How well do first-principles methods describe Li(N2H4)(BH4) (Cc)?

### Volume
| source | value | notes |
|---|---|---|
| measured | 8.55 Å³/atom | 298 K, diffraction |
| r2SCAN+rVV10 | 7.73 Å³/atom | calculated |